When YFeCo2 (R-3m) is calculated with r2SCAN, the saturation magnetization is 0.95 T and the DOS spin polarization at EF is -57 %.
We ran r2SCAN+U on monoclinic YFeCrO5 (yttrium iron chromium oxide) (No. 14) and found that its saturation magnetization is 0.39 T.
We ran r2SCAN+rVV10 on triclinic C16H24MnN6O10S4 (No. 2) and found that its saturation magnetization is 0.097 T.
We ran r2SCAN on tetragonal Sr11Ir4O24 (strontium iridium oxide) (No. 88) and found that its saturation magnetization is 0.091 T and its DOS spin polarization at EF is 59 %.
We ran r2SCAN+U on triclinic Sr3Cr2O8 (strontium chromium oxide) (No. 2) and found that its saturation magnetization is 0.13 T. Experimentally, Sr3Cr2O8 (monoclinic, orbitally ordered, C2/c) has a saturation moment per atom of 0.1515 μB (single crystal, in a saturating field, 1.5 K, pulsed high-field magnetisation).
We ran r2SCAN on tetragonal intermetallic Ta5Mn4Rh (No. 123) and found that its saturation magnetization is 0.062 T and its DOS spin polarization at EF is -11 %.
When cubic intermetallic Ba6Sr7Ca16 (No. 225) is calculated with r2SCAN, the saturation magnetization is 0.005 T and the DOS spin polarization at EF is -1 %.
We ran r2SCAN on tetragonal LaNiRuP2 (lanthanum nickel ruthenium phosphide) (No. 119) and found that its saturation magnetization is 0.076 T and its DOS spin polarization at EF is 48 %.
We ran r2SCAN on trigonal RbPtP2O8 (No. 147) and found that its saturation magnetization is 0.067 T and its DOS spin polarization at EF is -67 %.
We ran r2SCAN on Ti5NiZn4 (P4/mmm) and found that its saturation magnetization is 0.23 T and its DOS spin polarization at EF is 1 %.
We ran r2SCAN+U on monoclinic U2Cs3Ge2O11 (No. 14) and found that its saturation magnetization is 0.034 T.
We ran r2SCAN+rVV10 on Rb2NaZnAs2 (Ibam) and found that its saturation magnetization is 0.055 T and its DOS spin polarization at EF is -32 %.